Simulation summary

formula; symmetry; system; experiment; functional; remark; result
CdZnSeTe; Pmm2; +2% biaxial strain in the (001) plane; -; LDA; without LO-TO splitting; highest Γ-point phonon frequency 191 cm⁻¹
ordered Ge0.8Si0.2; R-3m, #166; -; Ge0.8Si0.2 (diamond, random alloy, Fd-3m): band gap 0.85 eV (300 K); AM05; -; computed band gap 0.27 eV
ordered Cd0.5Hg0.5Te; P3m1, #156; -; -; mBJ; -; computed smallest valence-to-conduction band gap at the same k-point 0.610 eV
ordered CdSe0.25Te0.75; P3m1, #156; +2% biaxial strain in the (0001) plane, other dimensions held; -; PBE; -; lowest optical phonon frequency at Γ (imaginary shown as negative) 23.31 cm⁻¹
AlNbO4; P2/c, #13; -; -; WC; -; formation energy -2.92 eV per atom
β-SnF2; -; -; -; HSE06@PBE; -; computed band gap 4.26 eV
Ca4Cr6O13; I-43m, #217; -; -; r2SCAN; -; net magnetization 0.78 μB/atom
Fe2CoMn; R3m, #160; -; -; CHGNet 0.3.0 (machine-learned potential); -; V/N 10.7 Å^3/atom